DFT results

Calculations on AlZr₃C (Cmcm) (pH: 2) with a Pourbaix diagram (r2SCAN, with tabulated energies of ions and oxides) yield an aqueous decomposition free energy ΔG_pbx at 0.4 V and pH 2 of 5.27 eV per atom, a fraction of non-O, non-H atoms dissolved or released as gas at pH 2 and 0.4 V of 40 % and a volume of O-bearing solid corrosion products normalized to the volume of material consumed (pH 2, 0.4 V) of 1.2.
Calculations on UBa₂O₃N (Immm) with DFT-r2SCAN yield a magnetic moment of 0.00 μB per atom.